Computed values

* TiV4W [F-43m], +2% biaxial strain in the (001) plane: DFT-LDA (remark: without LO-TO splitting) ω_max(Γ) 404 cm^-1
* AlInO3 [P6_3/mmc]: r²SCAN (remark: without LO-TO splitting) ω_max(Γ) 781 cm^-1
* hafnium(IV) sulfide (HfS2) [R-3m], at 1.5 GPa: vdW-DF2 (remark: without LO-TO splitting) ω_max(Γ) 322 cm^-1 [lab value: HfS2 (1T, P-3m1) at ambient pressure: highest zone-centre phonon = 340.2 cm⁻¹ (300 K, Raman scattering)]
* orthorhombic perovskite magnesium titanium trioxide [Pnma]: r²SCAN (remark: without LO-TO splitting) ω_max(Γ) 793 cm^-1 [lab value: MgTiO3 (R-3): highest zone-centre phonon = 714 cm⁻¹ (powder, 293 K, Raman spectroscopy)]
* antiperovskite tetramanganese nitride, at 3 GPa: HSE03 (remark: without LO-TO splitting) ω_max(Γ) 578 cm^-1
* LaLuCu2O2Se2 [P4mm]: r²SCAN (remark: without LO-TO splitting) ω_max(Γ) 492 cm^-1
* ZrSi3C4 [Amm2]: GFN1-xTB (tight binding) (remark: without LO-TO splitting) ω_max(Γ) 745 cm^-1
* Mg3HgS4 [P-43m], at 3 GPa: r²SCAN (remark: without LO-TO splitting) ω_max(Γ) 377 cm^-1
* MgLa2HfO6 [R-3]: HSEsol (remark: without LO-TO splitting) ω_max(Γ) 738 cm^-1
* Pt3Zn2Sb [P-3m1]: SevenNet-l3i5 (machine-learned potential) (remark: without LO-TO splitting) ω_max(Γ) 172 cm^-1
* TiTaSb [I4/mmm], +5.4% shear strain between [001] and [110]: SevenNet-0 (machine-learned potential) (remark: without LO-TO splitting) ω_max(Γ) 186 cm^-1
* TiTaRu2 [Cmcm]: PET-OMat-S (machine-learned potential) (remark: without LO-TO splitting) ω_max(Γ) 249 cm^-1
* Cd2Zn2Se3Te [R3m]: PET-OMAD-S (machine-learned potential) (remark: without LO-TO splitting) ω_max(Γ) 223 cm^-1
* PtTe [R3m]: optB88-vdW (remark: without LO-TO splitting) ω_max(Γ) 184 cm^-1 [lab value: PtTe (R-3m): highest zone-centre phonon = 185.1 cm⁻¹ (film, Raman)]
* ZnSe [R3m], -2% biaxial strain in the (0001) plane: Stillinger-Weber (force field) (remark: without LO-TO splitting) ω_max(Γ) 346 cm^-1 [lab value: unstrained ZnSe (zinc blende, F-43m): highest zone-centre phonon = 205 cm⁻¹ (powder, 300 K, Raman scattering)]
* Heusler FeCo2Ge [Fm-3m], +0.8% uniaxial strain along [111]: GGA-PBEsol (remark: without LO-TO splitting) ω_max(Γ) 254 cm^-1